Calculated properties

When rhombohedral ordered Al1.5Ga0.5Se3 (R3) is calculated with MACE-MPA-0+D3(BJ) (machine-learned potential), the elastic stiffness constant C44 is 23.83 GPa, the ν_VRH is 0.327, the longitudinal wave velocity of the polycrystalline aggregate is 4.801 km s⁻¹, the isotropic aggregate V_S is 2.437 km s⁻¹ and the Debye characteristic temperature from elastic data is 297.5 K.
We ran PET-MAD-S 1.6+D3(BJ) (machine-learned potential) on trigonal SnTiS4 (P3m1) and found that its elastic stiffness constant C44 is 8.58 GPa and its ν_VRH is 0.258.
We ran SevenNet-l3i5 (machine-learned potential) on trigonal Sc2YN3 (P-3m1) and found that its elastic stiffness constant C44 is 119.6 GPa, its ν_VRH is 0.218, its longitudinal wave velocity of the polycrystalline aggregate is 8.337 km s⁻¹, its isotropic aggregate V_S is 5.006 km s⁻¹ and its Debye characteristic temperature from elastic data is 708.1 K.
We ran PET-MAD-S 1.6 (machine-learned potential) on BeGeAs2 (R3m) and found that its elastic stiffness constant C44 is 44.26 GPa.
We ran PET-MAD-S 1.6 (machine-learned potential) on AlB2-type HfB2 (P6/mmm) and found that its elastic stiffness constant C44 is 222.9 GPa, its ν_VRH is 0.098, its longitudinal wave velocity of the polycrystalline aggregate is 6.419 km s⁻¹, its isotropic aggregate V_S is 4.286 km s⁻¹ and its Debye characteristic temperature from elastic data is 652.2 K. As measured, it has a Poisson's ratio of 0.12 (polycrystal) and a Debye temperature of 499 K (calorimetric, low-temperature heat capacity).
When fcc Cu is calculated with PBEsol, the elastic stiffness constant C44 is 91.95 GPa, the ν_VRH is 0.342, the longitudinal wave velocity of the polycrystalline aggregate is 5.145 km s⁻¹, the isotropic aggregate V_S is 2.524 km s⁻¹ and the Debye characteristic temperature from elastic data is 374.5 K. In the lab, Cu (Fm-3m) shows a C44 of 75.4 GPa (at room temperature, by averaging published measurements, on single crystals), a Poisson's ratio of 0.33 (polycrystal, cast), a longitudinal speed of sound of 4759 m/s (293 K), a transverse speed of sound of 2.27 km/s (298 K) and a Debye temperature of 310 K (fcc, 298 K).
When cubic Mn3Ni (Pm-3m) is calculated with PBEsol (remark: doubtful), the elastic stiffness constant C44 is 216.3 GPa, the ν_VRH is 0.274, the longitudinal wave velocity of the polycrystalline aggregate is 7.491 km s⁻¹, the isotropic aggregate V_S is 4.178 km s⁻¹ and the Debye characteristic temperature from elastic data is 637.4 K.
When rhombohedral Sb (R-3m) is calculated with SevenNet-l3i5 (machine-learned potential), the elastic stiffness constant C44 is 19.29 GPa. As measured, it has a C44 of 39.5 GPa (single crystal, 298 K).
We ran MACE-MPA-0 (machine-learned potential) on rhombohedral Hf2ZrSnO8 (R3m) and found that its elastic stiffness constant C44 is 170.6 GPa, its ν_VRH is 0.322, its longitudinal wave velocity of the polycrystalline aggregate is 6.522 km s⁻¹, its isotropic aggregate V_S is 3.343 km s⁻¹ and its Debye characteristic temperature from elastic data is 499.9 K.
We ran PW91 on CaF2-type CoSi2 and found that its elastic stiffness constant C44 is 85.50 GPa. Measurements on CoSi2 (Fm-3m) find a C44 of 84 GPa (single crystal, 298 K, ultrasonic).
When rhombohedral ordered ZnS0.8Se0.2 (R3m) is calculated with PET-OMat-S (machine-learned potential), the elastic stiffness constant C44 is 27.83 GPa.
When trigonal CdHgZn2Te4 (P3m1) is calculated with Stillinger-Weber (force field), the elastic stiffness constant C44 is 15.58 GPa.